{"formula": "VTiCN", "sg": "R3m, rhombohedral", "case": "cell parameters taken from VHfCN", "xc": "DFT (PBEsol)", "density of states within about 0.2 eV of the Fermi level [states/eV per atom]": 0.502, "mean Fermi velocity [10⁵ m/s]": 3.768}
{"formula": "WP", "sg": "P63/mmc, hexagonal", "xc": "HSE06 hybrid DFT", "density of states within about 0.2 eV of the Fermi level [states/eV per atom]": 0.685, "mean Fermi velocity [10⁵ m/s]": 4.806}
{"formula": "Co4Al3Ni3", "sg": "P3m1", "xc": "HSE06 hybrid DFT", "density of states within about 0.2 eV of the Fermi level [states/eV per atom]": 0.319, "spin polarisation near the Fermi level [%]": -30.71, "largest spin moment on one atom [μB]": 2.211}
{"formula": "Fe2Ir5Ni2Si", "sg": "P4/mmm, tetragonal", "xc": "r2SCAN meta-GGA", "density of states within about 0.2 eV of the Fermi level [states/eV per atom]": 1.057}
{"formula": "Pd2CuSn", "sg": "P4/mmm, tetragonal", "case": "at 4 GPa", "xc": "r2SCAN meta-GGA", "density of states within about 0.2 eV of the Fermi level [states/eV per atom]": 0.380, "mean Fermi velocity [10⁵ m/s]": 7.228}
{"formula": "Pb2HfNbSe6", "sg": "P4/mmm, tetragonal", "xc": "optB86b-vdW", "density of states within about 0.2 eV of the Fermi level [states/eV per atom]": 0.506}
{"formula": "Ti4InN2S", "sg": "P-6m2", "case": "-1.2% biaxial strain in the (11-20) plane", "xc": "WC", "density of states within about 0.2 eV of the Fermi level [states/eV per atom]": 0.526}
{"formula": "Sc3Zn4Si2", "sg": "P-62m, hexagonal", "xc": "HSEsol+SOC", "density of states within about 0.2 eV of the Fermi level [states/eV per atom]": 0.271}
{"formula": "MnFe3", "sg": "Pmma, orthorhombic", "case": "uniaxial [100] strain of +4.5%, laterally clamped", "xc": "DFT (PBEsol)", "density of states within about 0.2 eV of the Fermi level [states/eV per atom]": 1.120, "spin polarisation near the Fermi level [%]": 49.44, "largest spin moment on one atom [μB]": 2.284, "energy relative to the unstrained cell [meV/atom]": 24.14, "uniaxial stress, positive in tension [GPa]": 15.11}
{"formula": "CrB-type NbB", "case": "+1% biaxial strain parallel to (010)", "xc": "DFT (PBEsol)", "density of states within about 0.2 eV of the Fermi level [states/eV per atom]": 0.236, "mean Fermi velocity [10⁵ m/s]": 5.823, "energy relative to the unstrained cell [meV/atom]": 4.271, "mean in-plane stress, positive in tension [GPa]": 6.208}
{"formula": "Ti4SnSiC2", "sg": "P-6m2, hexagonal", "xc": "DFT-LDA", "density of states within about 0.2 eV of the Fermi level [states/eV per atom]": 0.414}
{"formula": "HfCuSi", "sg": "P63/mmc, hexagonal", "xc": "OFR2", "density of states within about 0.2 eV of the Fermi level [states/eV per atom]": 0.352}
{"formula": "HfTiCl6", "sg": "Fm-3m", "xc": "DFT-LDA", "density of states within about 0.2 eV of the Fermi level [states/eV per atom]": 0.657, "spin polarisation near the Fermi level [%]": 73.63, "largest spin moment on one atom [μB]": 1.216}
{"formula": "diamond-cubic Ge", "sg": "Fd-3m, cubic", "xc": "DFT (PBEsol)", "density of states within about 0.2 eV of the Fermi level [states/eV per atom]": 0.018, "shear modulus (Hill average) [GPa]": 48.00, "Young's modulus (Hill average) [GPa]": 116.4, "elastic constant C11 [GPa]": 114.5, "elastic constant C12 [GPa]": 43.76, "elastic constant C44 [GPa]": 58.91, "expt.": "shear modulus 52 GPa (diamond cubic, 300 K, square root of c44(c11-c12)/2 from single-crystal constants), Young's modulus 131.6 GPa (isotropic aggregate from single-crystal data), C11 128.5 GPa, C12 47.9 GPa (single crystal, 293 K, ultrasonic), C44 67.1 GPa (diamond structure)"}
{"formula": "TiIr2Ga", "sg": "Fm-3m", "xc": "DFT-LDA", "density of states within about 0.2 eV of the Fermi level [states/eV per atom]": 1.349, "mean Fermi velocity [10⁵ m/s]": 1.795}
{"formula": "Ni3In", "sg": "Pm-3m, cubic", "case": "[001]–[110] shear strain: +3%", "xc": "OFR2", "density of states within about 0.2 eV of the Fermi level [states/eV per atom]": 0.856, "mean Fermi velocity [10⁵ m/s]": 2.596, "spin polarisation near the Fermi level [%]": -58.31, "largest spin moment on one atom [μB]": 0.278, "energy relative to the unstrained cell [meV/atom]": 3.776, "shear stress [GPa]": 3.239}
{"formula": "Ru", "sg": "R-3m, rhombohedral", "xc": "LAK", "density of states within about 0.2 eV of the Fermi level [states/eV per atom]": 0.842, "mean Fermi velocity [10⁵ m/s]": 5.584}
{"formula": "Y2Pb", "sg": "P4/nmm, tetragonal", "xc": "HSE06 hybrid DFT", "density of states within about 0.2 eV of the Fermi level [states/eV per atom]": 0.361, "shear modulus (Hill average) [GPa]": 39.31, "Young's modulus (Hill average) [GPa]": 96.06, "elastic constant C11 [GPa]": 91.35, "elastic constant C12 [GPa]": 41.24, "elastic constant C13 [GPa]": 29.34}
{"formula": "V2Al5Fe", "sg": "Cmmm, orthorhombic", "xc": "r2SCAN meta-GGA", "density of states within about 0.2 eV of the Fermi level [states/eV per atom]": 0.284, "spin polarisation near the Fermi level [%]": -78.29, "largest spin moment on one atom [μB]": 2.848}
{"formula": "Ba2FePbO6", "sg": "P4/mmm, tetragonal", "xc": "DFT (PBEsol)", "density of states within about 0.2 eV of the Fermi level [states/eV per atom]": 0.100, "spin polarisation near the Fermi level [%]": -3.72, "largest spin moment on one atom [μB]": 2.860}
{"formula": "Au2Ni2In2BiSb", "sg": "Pm, monoclinic", "case": "cell parameters taken from Co2Ni2In2BiSb", "xc": "r2SCAN meta-GGA", "density of states within about 0.2 eV of the Fermi level [states/eV per atom]": 0.401}
{"formula": "MnFeGe", "sg": "P63/mmc", "case": "at 9 GPa", "xc": "PBEsol+SOC", "density of states within about 0.2 eV of the Fermi level [states/eV per atom]": 0.727, "largest spin moment on one atom [μB]": 2.165, "largest orbital moment on one atom, in size [μB]": 0.017}
{"formula": "Ca2Au4GaGe3", "sg": "P-4m2", "case": "+0.5% uniaxial strain along [001]", "xc": "TPSS", "density of states within about 0.2 eV of the Fermi level [states/eV per atom]": 0.406}
{"formula": "CrIr2", "sg": "C2/m, monoclinic", "xc": "DFT-LDA", "density of states within about 0.2 eV of the Fermi level [states/eV per atom]": 0.933}